Computed values

We ran r2SCAN on pyrochlore europium stannate and found that its atomic volume is 13.2 Å^3/atom.
We ran r2SCAN on spinel CuRh2Se4 and found that its atomic volume is 19.5 Å^3/atom.
When BaMoF5 (C2/c) is calculated with r²SCAN+U, the atomic volume is 19.6 Å^3/atom.
As measured, Y2Ge2O7 (P43212) has a volume of 13.01 Å³/atom (295 K, diffraction). We ran r2SCAN on pyrochlore yttrium digermanate and found that its atomic volume is 11.1 Å^3/atom.
We ran r2SCAN on La6Al2SiS14 (P3) and found that its atomic volume is 23.5 Å^3/atom.
When Ag2HgSnTe3S (Cm) is calculated with r²SCAN+rVV10, the atomic volume is 30.6 Å^3/atom.
We ran r2SCAN on Suzuki-type Li6MgBr8 and found that its atomic volume is 22.1 Å^3/atom.
When LiBaH3 (Pm-3m) is calculated with r2SCAN, the atomic volume is 12.8 Å^3/atom.